First-principles data

Compound & Symmetry & Case & Functional & Remark & Result & expt. \\
\hline
KCr3Mn4O12 & Im-3 & - & PBE+U & - & energy of formation -1.9 eV/atom & - \\
CoTe & P6_3/mmc & (0001)-plane biaxial strain: -0.75% & PBE & without LO-TO splitting & top optical phonon 219 cm-1 & - \\
ordered Ga0.5Al0.5As0.5Sb0.5 & P3m1 & under 1.5 GPa & PBEsol+D3(BJ) & - & volume 24 Å³/atom & - \\
KLuS2 & R-3m & at 2 GPa & HSE06@PBE & - & calculated band gap 3.3 eV & KLuS2 (R-3m): optical gap 4.03 eV (at room temperature, by photoluminescence excitation, on Eu-doped single-crystalline platelets) \\
Mn5FeSn2 & Amm2 & at 15 GPa & PBEsol & doubtful & density of states within about 0.2 eV of the Fermi level 0.751 states/eV per atom; spin polarisation near the Fermi level 31.69 % & - \\
GaP & R-3m & - & RPBE & - & bulk modulus 65 GPa & GaP (zincblende, F-43m): bulk modulus 88.7 GPa \\
KLi2CuO2 & I4mm & - & PBEsol & - & calculated band gap 2.4 eV & - \\
EuBi2O4Br & P4/mmm & (001)-plane biaxial strain: +2.4% & PBE & - & largest spin moment on one atom 6.018 μB; energy relative to the unstrained cell 12.04 meV/atom; mean in-plane stress, positive in tension 4.428 GPa & - \\
La3InC & Pm-3m & - & PBEsol & - & volume 28 Å³/atom & - \\
Bi2MnFeO6 & P2_1/c & - & PBE+U & - & energy of formation -1.7 eV/atom & - \\
Hf2TiNb2N5 & Immm & - & MACE-MPA-0 (machine-learned potential) & - & lowest optical phonon at the zone centre (negative if imaginary) -57.35 cm⁻¹ & - \\
willemite-II Si3N4 & - & [001]–[110] shear strain: +3.38% & PBE & - & energy relative to the unstrained cell 7.312 meV/atom; shear stress 7.088 GPa & - \\
In2GaP3 & P3m1 & - & PBE+D4 & - & calculated band gap 0.5 eV & - \\
Na4Ni3ZnF12 & Im-3m & - & PBE+U & - & energy of formation -2.6 eV/atom & - \\
Mn2FeNi3 & Pmmm & [010]–[100] shear strain: +2.25% & PBEsol & - & net moment 1.9 μB/atom & - \\
HfFe6Ge6-type LuMn6Sn6 & - & - & PET-OMat-S (machine-learned potential) & - & volume 18 Å³/atom & - \\
ordered W0.75Mo0.25O3 & Amm2 & -1.2% strain applied along the [010] axis & r2SCAN & - & calculated band gap 0.7 eV & - \\
AgScSe2 & I4_1/amd & - & PBE & - & energy of formation -1.0 eV/atom & - \\
Mg5Cd2O7 & C2/m & -3% biaxial (001) strain at constant perpendicular cell length & PBEsol & - & mean in-plane stress, positive in tension -12.76 GPa & - \\
ordered Hf0.75Ti0.25C & Pmmm & - & PBEsol & - & volume 12 Å³/atom & - \\
Ti3CrN4 & Pm-3m & - & vdW-DF-C09 & - & net moment 0.3 μB/atom & - \\
ScGe2GaTe5 & P3m1 & - & r2SCAN & doubtful: it includes the strain energy of another functional's geometry & energy of formation -0.4 eV/atom & - \\
cubic SrHfO3 & - & - & r2SCAN0 & - & calculated band gap 6.4 eV & band gap 6.1 eV (cubic perovskite) \\
MoWO6 & P4/mmm & +1% biaxial strain in the (001) plane & PBE & - & lattice constant a 5.466 Å; lattice constant c 3.821 Å; density 5.466 g/cm³; mean distance to the nearest neighbour 1.920 Å; shortest distance from O to its first shell of neighbours 1.910 Å; longest distance from O to its first shell of neighbours 1.936 Å & - \\
CsCl-type TaRu & - & - & LDA & - & volume 15 Å³/atom & volume 16.19 Å³/atom (diffraction) \\
Si & C2/m & +1.2% strain applied along the [100] axis & PBEsol & without LO-TO splitting & top optical phonon 530 cm-1 & unstrained Si (diamond, Fd-3m): highest zone-centre phonon 519.5 cm⁻¹ (Raman) \\
GaVTe4 & P2/m & - & HSE06 & - & calculated band gap 0.0 eV & - \\
Nb3ZrO8 & Cmmm & (010)-plane biaxial strain: +3.6% & r2SCAN & doubtful & energy relative to the unstrained cell 43.17 meV/atom & - \\
HgCd3S4 & Pm & at 4.5 GPa & PBEsol & - & hole mass (harmonic mean over directions) 0.240 m_e & - \\
SnSi5C3Ge3 & P3m1 & - & PBEsol+D3(BJ) & - & calculated band gap 0.0 eV & - \\
Cd2ZnS2Se & Imm2 & - & PBEsol & - & energy of formation -0.6 eV/atom & - \\
GdAgPb & P63/mmc & - & PBE & - & lattice constant a 4.929 Å; lattice constant c 7.286 Å; density 10.23 g/cm³; mean distance to the nearest neighbour 3.023 Å & - \\